Within PET-OMat-S (machine-learned potential), ScPdGa (space group #187) is found to have a Voigt–Reuss–Hill shear modulus of 34.50 GPa, an aggregate Young's modulus Y (VRH) of 92.36 GPa, an elastic constant C11 of 189.8 GPa, an elastic constant C12 of 117.4 GPa, an elastic constant C13 of 59.30 GPa and an elastic constant C33 of 95.72 GPa. SnGe₂S₆ (space group #15) was studied in r2SCAN, where its computed direct gap Eg,dir equals 2.291 eV. Within PET-OMAD-S+D3(BJ) (machine-learned potential), Cd₂Ga₂S₅ (space group #164) is found to have a bulk elastic modulus of 53 GPa. Within PBEsol+DMFT, AlB2-type MnB₂ (+3.38% shear strain between [0001] and [11-20]) is found to have a maximum dynamically screened moment of a d shell in the paramagnetic state of 1.799 μB and a largest instantaneous d-shell moment m_inst of 2.490 μB. Within r2SCAN, HfZr₂Pt₃In₃ (space group #38) is found to have a minimum optical phonon frequency ω_min at the Γ point (imaginary modes negative) of 67.74 cm^-1. RhCu2Al (space group P4/mmm) was studied in HSE06 (remark: doubtful: it includes the strain energy of another functional's geometry), where its E_f equals -0.54 eV atom⁻¹. Within PBEsol, Ca₃In₂Al (space group #65) is found to have a minimum optical phonon frequency ω_min at the Γ point (imaginary modes negative) of 30.82 cm^-1. CoAgSn₄ (space group #123) was studied in PET-OMat-S (machine-learned potential), where its minimum optical phonon frequency ω_min at the Γ point (imaginary modes negative) equals 19.03 cm^-1. moncheite (PtTe₂) was studied in v2-sregTM, where its computed band gap equals 0.00 eV. In the lab, PtTe2 (1T monolayer, P-3m1) shows a band gap of 0.51 eV (monolayer, film, scanning tunneling spectroscopy). Ga₂AlN₃ (space group #119) (at 7.5 GPa) was studied in evGW@r2SCAN, where its computed band gap equals 4.72 eV. Experiment gives Ga2AlN3 (alloy, P63mc) a band gap of 4.09 eV (film, photoluminescence peak). AuAg2Zn (space group I4/mmm) was studied in r2SCAN, where its electronic density of states near the Fermi level (within about 0.2 eV) equals 0.262 states/eV per atom, its ⟨vF⟩ equals 13.45 10⁵ m/s, its direction-averaged Drude plasma frequency equals 8.648 eV, its ħω_p,ab equals 8.536 eV, its c-axis Drude plasma frequency equals 8.868 eV and its direction-averaged ρλ equals 8.984 10⁻¹⁶ Ω m². Within r2SCAN, ZrPtO₄ (space group #109) is found to have a computed band gap of 1.48 eV. Within PBEsol, K₂TeO₃ (space group #150) is found to have a harmonic mean of the directional hole effective masses of 2.781 mₑ, a Voigt–Reuss–Hill shear modulus of 11.58 GPa, an aggregate Young's modulus Y (VRH) of 30.09 GPa, an elastic constant C11 of 50.19 GPa and an elastic constant C12 of 23.39 GPa. ZrRu₂Sn (space group #225) was studied in WC, where its electronic density of states near the Fermi level (within about 0.2 eV) equals 0.123 states/eV per atom. Within PBEsol, pyrochlore Lu2Ti2O7 (space group Fd-3m) is found to have an atomic volume of 11.2 Å3/atom. Within vdW-DF-cx, NaPN₂ (space group #227) is found to have an atomic volume of 13.0 Å3/atom. In the lab, NaPN2 (I-42d) shows a volume of 10.78 Å³/atom (diffraction). Within r2SCAN+rVV10, CsRbLiSb (space group #11) is found to have a computed band gap of 1.42 eV. YInSe₂ (space group #160) was studied in r2SCAN (remark: without LO-TO splitting), where its highest-frequency Γ mode without LO–TO splitting equals 197 cm^-1. rock-salt ZrN (space group #225) (+1.5% biaxial strain in the (111) plane) was studied in LDA, where its atomic volume equals 11.8 Å3/atom. As measured, unstrained ZrN (Fm-3m) has a volume of 11.99 Å³/atom (diffraction). Within PBEsol, MnTiNbAu (space group #99) is found to have an electronic density of states near the Fermi level (within about 0.2 eV) of 0.806 states/eV per atom, a ⟨vF⟩ of 2.988 10⁵ m/s, a spin polarisation in the vicinity of the Fermi level of -25.61 %, a Voigt–Reuss–Hill shear modulus of 63.19 GPa, an aggregate Young's modulus Y (VRH) of 167.1 GPa and an elastic constant C11 of 211.4 GPa. Al₃NPAs (space group #156) (at 8 GPa) was studied in r2SCAN, where its ΔV/V equals -6.758 %. Within PBEsol, AgInSTe (space group #24) is found to have a Voigt–Reuss–Hill shear modulus of 14.31 GPa, an aggregate Young's modulus Y (VRH) of 39.19 GPa, a frequency of the highest optical mode at Γ in the computed cell of 282.1 cm^-1, a Poisson's ratio νH in the Hill approximation of 0.370, a longitudinal wave speed cL in a polycrystal of 3.495 km s⁻¹ and a shear sound speed (polycrystalline) of 1.589 km s⁻¹. double perovskite Sr₂AlTaO₆ was studied in HSE06, where its lattice parameter along the a axis equals 7.784 Å, its density equals 6.747 g/cc and its mean nearest-neighbour (NN) spacing equals 2.089 Å. In the lab, Sr2AlTaO6 (Fm-3m) shows a = 7.791 Å (double perovskite). MgZnCuInS₄ (space group #82) was studied in r2SCAN-L, where its energy relative to the composition-weighted average of Mg₂CuInS₄ and Zn₂CuInS₄ in their I-42m forms equals 1.444 meV/atom.